According to PBEsol+D3(BJ), tetragonal Ba2N [P4/nmm] has a density of states within about 0.2 eV of the Fermi energy of 0.597 states/eV per atom.
According to vdW-DF2, tetragonal TaCuZn2 [P4mm] has a density of states within about 0.2 eV of the Fermi energy of 0.411 states/eV per atom and a mean carrier speed at the Fermi energy of 6.178 10⁵ m/s.
According to hybrid DFT (HSE06), tetragonal SrLaZr2O6 [I-42m] (cell parameters taken from SrLaTi2O6) has a density of states within about 0.2 eV of the Fermi energy of 0.223 states/eV per atom.
At the DFT (PBEsol) level, L11 CuNi shows a density of states within about 0.2 eV of the Fermi energy of 0.907 states/eV per atom, a mean carrier speed at the Fermi energy of 3.333 10⁵ m/s and a max. atomic spin moment ms of 0.000 Bohr magnetons.
At the DFT-LDA level, La2Ir2Ni [Immm] (+4.5% biaxial strain in the (001) plane) shows a density of states within about 0.2 eV of the Fermi energy of 0.544 states/eV per atom.
According to r2SCAN+rVV10, tetragonal ZrTiAu8 [P4/m] (remark: doubtful) has a density of states within about 0.2 eV of the Fermi energy of 0.472 states/eV per atom.
According to optB88-vdW, orthorhombic WNiB [Cmcm] has a density of states within about 0.2 eV of the Fermi energy of 0.512 states/eV per atom.
At the HSE06+D3(BJ) level, monoclinic ZrTiTe4 [P2/m] (+3.6% shear, axes [010] and [100]) (remark: doubtful) shows a density of states within about 0.2 eV of the Fermi energy of 0.245 states/eV per atom.
According to N12, orthorhombic Sc3SiTe2 [Immm] has a density of states within about 0.2 eV of the Fermi energy of 0.387 states/eV per atom.
At the HSE03 level, tetragonal ZnLaScCd [I-4m2] (cell parameters taken from MgLaScCd) shows a density of states within about 0.2 eV of the Fermi energy of 0.942 states/eV per atom and a mean carrier speed at the Fermi energy of 3.418 10⁵ m/s.
According to DFT-LDA, rhombohedral In4NP2As [R3m] (at p = 4 GPa) has a density of states within about 0.2 eV of the Fermi energy of 0.082 states/eV per atom.
At the vdW-DF3-opt1 level, tetragonal SnGe7C2 [I-4m2] shows a density of states within about 0.2 eV of the Fermi energy of 0.177 states/eV per atom.
At the DFT-LDA level, AlB [R-3m] shows a density of states within about 0.2 eV of the Fermi energy of 0.193 states/eV per atom, a mean carrier speed at the Fermi energy of 12.93 10⁵ m/s, a Drude plasma energy ħω_p averaged over directions of 9.621 eV, an unscreened plasma energy in the basal plane of 9.878 eV, a Drude ħω_p (c-axis component) of 9.087 eV and a ρ × λ (directional average) of 7.612 10⁻¹⁶ Ω m².
According to DFT (PBEsol), cubic BaCa [Fd-3m] (remark: doubtful) has a density of states within about 0.2 eV of the Fermi energy of 1.418 states/eV per atom and a mean carrier speed at the Fermi energy of 1.898 10⁵ m/s.
According to WC, NbAuLi [Cmme] (at 9 GPa) has a density of states within about 0.2 eV of the Fermi energy of 0.518 states/eV per atom.
According to DFT (PBEsol), cubic AlIn3Se4 [Pm-3m] has a density of states within about 0.2 eV of the Fermi energy of 0.423 states/eV per atom.
At the AM05 level, rhombohedral BaCuInSn [R3m] shows a density of states within about 0.2 eV of the Fermi energy of 0.487 states/eV per atom and a mean carrier speed at the Fermi energy of 4.172 10⁵ m/s.
According to optB88-vdW, beta-MgAgSb has a density of states within about 0.2 eV of the Fermi energy of 0.147 states/eV per atom.
According to DFT (PBEsol), rhombohedral Ti3S3Se2Te [R3] (at p = 1.5 GPa) has a density of states within about 0.2 eV of the Fermi energy of 0.331 states/eV per atom.
At the DFT (r2SCAN) level, Cu3Au-type Mn3Ge (-1.2% axial strain in the [001] direction) shows a density of states within about 0.2 eV of the Fermi energy of 0.606 states/eV per atom, a mean carrier speed at the Fermi energy of 2.833 10⁵ m/s, an electron spin polarization in an energy window around EF of -43.15 %, a max. atomic spin moment ms of 3.243 Bohr magnetons, an E(ε) − E(0) of 0.904 meV/atom and a stress along the uniaxial loading direction (positive for tension) of -1.724 GPa. In the lab, unstrained Mn3Ge (Pm-3m) shows an ordered moment of 0.87 μB (powder, for Mn, saturation magnetisation per Mn).
At the DFT (PBEsol) level, rhombohedral Ta2BeCo3 [R-3m] shows a density of states within about 0.2 eV of the Fermi energy of 0.942 states/eV per atom, a G_Hill of 114.0 GPa, a polycrystalline Young's modulus (Hill) of 296.9 GPa, an elastic stiffness c11 of 441.9 GPa, an elastic stiffness c12 of 165.4 GPa and an elastic stiffness c13 of 152.5 GPa.
According to hybrid DFT (HSE06), tetragonal Pd8Te [I4/mmm] (-2% axial strain in the [001] direction) has a density of states within about 0.2 eV of the Fermi energy of 0.636 states/eV per atom, an E(ε) − E(0) of 1.327 meV/atom and a stress along the uniaxial loading direction (positive for tension) of -1.161 GPa.
At the hybrid DFT (HSE06) level, cubic BaOsO3 (at p = 12 GPa) shows a density of states within about 0.2 eV of the Fermi energy of 0.624 states/eV per atom.
According to r2SCAN+D3(BJ), trigonal AsP [P-3m1] has a density of states within about 0.2 eV of the Fermi energy of 0.110 states/eV per atom.